TbBi2O4Br (P4/mmm): theory against experiment

Volume
- calculated, r²SCAN+rVV10: 17.21 Å³/atom
- calculated, r²SCAN+D4: 17.27 Å³/atom
- calculated, r2SCAN: 17.49 Å³/atom
- calculated, PBE: 18.04 Å³/atom
- experiment: 17.27 Å³/atom (diffraction)